Computed values

Formula	Space group	Theory	Volume [Å³ per atom]	lab value
orthorhombic NaLiAu	Pnma	DFT (r2SCAN)	20.5	-
tetragonal HfGeTe	P4/nmm	DFT (r2SCAN)	21.5	volume = 21.22 Å³/atom (diffraction)
SrHg2Tl	Fm-3m	DFT (PBEsol)	26.5	-
Heusler MgPd₂Sb	-	DFT (PBE)	17.6	-
monoclinic LiAlH₄	P2₁/c	r2SCAN+rVV10	8.4	-
KAlMo2O8	P-3m1	DFT (r2SCAN)	15.6	-
tetragonal CaPb₃F₈	I4/mmm	DFT (r2SCAN)	16.3	-
Ta3Ge	I-4	DFT (r2SCAN)	17.3	-